Simulation summary

When unstrained NiBr2 (R-3m) is measured, the ordered moment is 2 μB (for Ni). We ran GGA-PBE on rhombohedral nickel bromide in R-3m (+2.4% (0001) biaxial strain, out-of-plane dimension fixed) and found that its highest spin magnetic moment among all atomic sites is 1.412 μ_B.